| Crystal | Space group | System | Theory | Result | measured |
|---|---|---|---|---|---|
| AcBiO2Se | Cm | no spin | r2SCAN | ρ 8.45 g/cm^3; cohesive energy 5.01 eV per atom | - |
| cubic perovskite Br3CaCs | - | - | r2SCAN | optical permittivity ε_opt 2.87; minimum optical vibrational frequency 35 cm^-1; phonon ω_max 245 cm^-1 | - |
| As2Ni | C2/c | - | r2SCAN | optical permittivity ε_opt 24.87 | - |
| BeTe | F-43m | (110) facet | r2SCAN | IP 5.49 eV | - |
| HfZrO4 | P21/c | - | r2SCAN | mean atomic volume 11.2 A^3/atom | - |
| BiNPr2 | P4/nmm | - | r²SCAN+rVV10 | mean atomic volume 26.6 A^3/atom | - |
| BrFSn | Cmcm | - | optB86b-vdW | magnetization M 0.00 μB/atom | - |
| RuSb2Zr6 | P-62m | - | r2SCAN | magnetization M 0.00 μB/atom | - |
| BrInS | R3m | - | optB86b-vdW | magnetization M 0.00 μB/atom | - |
| ClLiMgS | Pmc21 | - | HSE06 | computed band gap Eg 4.86 eV | - |
| Ca2I6Sr | C2/m | temperature: 300 | Boltzmann equation in r²SCAN+rVV10 | r²SCAN+rVV10 κl,avg at T = 300 K 0.54 W/mK; minimum over directions of the lattice thermal conductivity κl at 300 K from r2SCAN Boltzmann transport 0.40 W/mK; ratio of κL in the most conductive direction to that in the least conductive at 300 K (Boltzmann transport, r²SCAN) 1.63; mean phonon Γ/ω at 300 K (r2SCAN BTE) 4.0 %; fraction of the phonon thermal conductivity carried by interband tunneling at 300 K (r2SCAN BTE) 19 % | - |
| O2Te | Pnma | - | r²SCAN+rVV10 | computed direct gap Eg^dir 3.51 eV | O2Te (alpha-O2Te (paratellurite), P41212): smallest direct gap = 3.79 eV (powder, diffuse reflectance spectroscopy) |